Crystal  Space group  Case  Theory  Remark  Result  experiment
trigonal HfSnS4  No. 156  -  r2SCAN+D3(BJ)  -  lattice parameter along the a axis 3.645 angstrom; c-axis lattice parameter 23.82 angstrom  -
trigonal CsNa2Bi  No. 164  -  DFT (r2SCAN)  -  lattice parameter along the a axis 5.610 angstrom; c-axis lattice parameter 11.57 angstrom  -
monoclinic Ba2AgIn2  No. 12  -  DFT (PBEsol)  -  lattice parameter along the a axis 12.52 angstrom; unit cell dimension b 5.218 angstrom; c-axis lattice parameter 10.21 angstrom; density 6.545 g cm⁻³; mean NN distance 3.024 angstrom; β (conventional cell) 111.4 deg  -
tetragonal ZrTi2TaGe2  No. 99  -  DFT (r2SCAN)  -  lattice parameter along the a axis 3.722 angstrom; c-axis lattice parameter 7.390 angstrom  -
antifluorite Mg2Ge  Fm-3m  Ag substituting for Mg, 1 in 16  DFT (r2SCAN)  -  lattice parameter along the a axis 6.345 angstrom; mean distance between the dopant and its 4 nearest neighbours 2.778 angstrom; volume change per atom -0.394 %  -
rhombohedral ordered Mg0.5Cd0.5I2  No. 166  aluminum substitutional on cadmium, 1 out of 4  r2SCAN+D3(BJ)  -  lattice parameter along the a axis 4.190 angstrom; c-axis lattice parameter 41.56 angstrom; mean distance between the dopant and its 6 nearest neighbours 2.955 angstrom; volume change per atom -0.640 %  -
rock-salt ZnO  -  vanadium substitutional on zinc, x_V = 6.25%  DFT (r2SCAN)  -  lattice parameter along the a axis 4.274 angstrom; mean distance between the dopant and its 6 nearest neighbours 2.148 angstrom; volume change per atom 0.422 %  -
HfTiBr6  P-31m  -  r2SCAN+D3(BJ)  -  lattice parameter along the a axis 6.672 angstrom; c-axis lattice parameter 6.158 angstrom  -
tetragonal Ag2HgI4  No. 111  -  hybrid DFT (HSE06)  -  lattice parameter along the a axis 6.588 angstrom; c-axis lattice parameter 6.384 angstrom  a = 6.34, c = 6.34 Å (diffraction)
SrMg6Ag2  P4/mmm  Y substituting for Sr, 1 in 4  DFT (r2SCAN)  doubtful: the k-mesh, or the interpolation on it, may be too coarse  lattice parameter along the a axis 4.407 angstrom; c-axis lattice parameter 10.82 angstrom  -
tetragonal Ir3Si  No. 140  rhodium substitutional on iridium (13-fold site), x_Rh = 4.17%  DFT (r2SCAN)  -  lattice parameter along the a axis 5.241 angstrom; c-axis lattice parameter 7.977 angstrom; mean distance between the dopant and its 13 nearest neighbours 2.732 angstrom; volume change per atom -0.140 %  -
HfTi4C5  I4/mmm  -  DFT (r2SCAN)  -  lattice parameter along the a axis 3.118 angstrom; c-axis lattice parameter 21.93 angstrom; density 6.695 g cm⁻³; mean NN distance 2.147 angstrom; smallest interatomic separation 2.131 angstrom  -
NiAu2Zn3  -  (101) thin film, ≈9-Å-thick layer, indices in the ordered crystal's lattice basis  DFT (PBEsol)  -  lattice parameter along the a axis 2.999 angstrom; unit cell dimension b 9.829 angstrom; mean NN distance 2.513 angstrom; thickness between the outermost atoms 7.380 angstrom  -
hexagonal NbNiSn  No. 194  indium substitutional on tin, 1 out of 12  DFT (r2SCAN)  -  lattice parameter along the a axis 4.402 angstrom; c-axis lattice parameter 5.825 angstrom; mean distance between the dopant and its 3 nearest neighbours 2.548 angstrom; volume change per atom -0.006 %  -
tetragonal FePt2Ni  No. 123  silver substitutional on nickel, 1 out of 8  DFT (PBEsol)  -  lattice parameter along the a axis 3.826 angstrom; c-axis lattice parameter 3.661 angstrom; mean distance between the dopant and its 12 nearest neighbours 2.723 angstrom; volume change per atom 1.486 %  -
hexagonal PuH3  No. 194  lanthanum substitutional on plutonium, 1 out of 6  DFT (PBEsol)  -  lattice parameter along the a axis 3.718 angstrom; c-axis lattice parameter 6.614 angstrom; mean distance between the dopant and its 11 nearest neighbours 2.387 angstrom; volume change per atom 3.501 %  -
Ti5Mo3  P4/mmm  -  DFT (r2SCAN)  -  lattice parameter along the a axis 3.222 angstrom; c-axis lattice parameter 12.54 angstrom; density 6.725 g cm⁻³; mean NN distance 2.683 angstrom; smallest interatomic separation 2.646 angstrom  -
monoclinic SbFeO2F2  No. 15  selenium substitutional on oxygen, 1 out of 12  DFT (r2SCAN)  -  lattice parameter along the a axis 12.24 angstrom; unit cell dimension b 5.039 angstrom; c-axis lattice parameter 5.590 angstrom; mean distance between the dopant and its 3 nearest neighbours 2.519 angstrom; volume change per atom 5.587 %  -
orthorhombic VOBr2  No. 71  -  r2SCAN+D3(BJ)  -  lattice parameter along the a axis 3.585 angstrom; unit cell dimension b 3.644 angstrom; c-axis lattice parameter 12.78 angstrom; density 4.510 g cm⁻³; mean NN distance 2.167 angstrom; average layer-to-layer distance 6.390 angstrom  -
tetragonal In2CuMnS4  No. 121  -  DFT (PBEsol)  -  lattice parameter along the a axis 5.613 angstrom; c-axis lattice parameter 11.09 angstrom  -
stannite Ag2CdSnS4  -  bismuth substitutional on sulfur, 1 out of 16  DFT (r2SCAN)  -  lattice parameter along the a axis 5.774 angstrom; c-axis lattice parameter 12.02 angstrom; mean distance between the dopant and its 4 nearest neighbours 2.843 angstrom; volume change per atom 1.841 %  -
1T-PtS2  P-3m1  -  r2SCAN+rVV10  -  lattice parameter along the a axis 3.553 angstrom; c-axis lattice parameter 5.118 angstrom  a = 3.537 Å (CdI2 type)
ScTlGeBr6  P312  Pb substituting for Tl, 1 in 6  DFT (r2SCAN)  -  lattice parameter along the a axis 7.113 angstrom; c-axis lattice parameter 6.982 angstrom; mean distance between the dopant and its 6 nearest neighbours 3.107 angstrom; volume change per atom -1.696 %  -
CaLa5Au6  Immm  -  DFT (r2SCAN)  -  lattice parameter along the a axis 5.317 angstrom; unit cell dimension b 7.497 angstrom; c-axis lattice parameter 15.89 angstrom; density 10.05 g cm⁻³; mean NN distance 3.213 angstrom; smallest interatomic separation 3.204 angstrom  -
monoclinic MgCd3SSe3  No. 6  indium substitutional on cadmium (site 1 of 3), x_In = 8.33%  DFT (r2SCAN)  -  lattice parameter along the a axis 6.990 angstrom; unit cell dimension b 4.283 angstrom; c-axis lattice parameter 7.384 angstrom; mean distance between the dopant and its 4 nearest neighbours 2.656 angstrom; volume change per atom 1.220 %  -
tetragonal FeAl5  No. 140  indium substitutional on aluminum (2-fold site), 1 out of 40  DFT (r2SCAN)  -  lattice parameter along the a axis 6.252 angstrom; c-axis lattice parameter 9.589 angstrom; mean distance between the dopant and its 2 nearest neighbours 2.518 angstrom; volume change per atom 1.166 %  -
cubic MgYScAl  No. 216  -  DFT (r2SCAN)  -  lattice parameter along the a axis 7.149 angstrom  -
tetragonal Ba3Mg4Zn4  No. 121  strontium substitutional on barium, 1 out of 9  DFT (r2SCAN)  -  lattice parameter along the a axis 8.636 angstrom; c-axis lattice parameter 8.555 angstrom; mean distance between the dopant and its 8 nearest neighbours 3.474 angstrom; volume change per atom -0.746 %  -
monoclinic BaGe3Se4  No. 6  -  DFT (PBEsol)  -  lattice parameter along the a axis 4.383 angstrom; unit cell dimension b 4.016 angstrom; c-axis lattice parameter 11.45 angstrom  -
cubic ReSTe  No. 216  tungsten substitutional on rhenium, 1 out of 16  DFT (r2SCAN)  -  lattice parameter along the a axis 10.14 angstrom; mean distance between the dopant and its 3 nearest neighbours 2.341 angstrom; volume change per atom 0.109 %  -
tetragonal IrIn3  No. 136  thallium substitutional on indium (2-fold site), 1 out of 24  DFT (r2SCAN)  -  lattice parameter along the a axis 7.053 angstrom; c-axis lattice parameter 7.249 angstrom; mean distance between the dopant and its 2 nearest neighbours 2.697 angstrom; volume change per atom 0.307 %  -
Nb2SnC  Cmcm  -  DFT (r2SCAN)  -  lattice parameter along the a axis 3.265 angstrom; unit cell dimension b 5.651 angstrom; c-axis lattice parameter 13.79 angstrom; density 8.262 g cm⁻³; mean NN distance 2.396 angstrom; avg. distance from Sn to its 12 NNs 3.122 angstrom  Nb2SnC (P63/mmc): density 8.4 g/cm³ (theoretical density from lattice parameters)